Benchmark for C3H5N9O3 (P21)

Volume
- calculated, r2SCAN+rVV10: 9.53 Å³/atom
- lab: 9.95 Å³/atom (100 K, diffraction)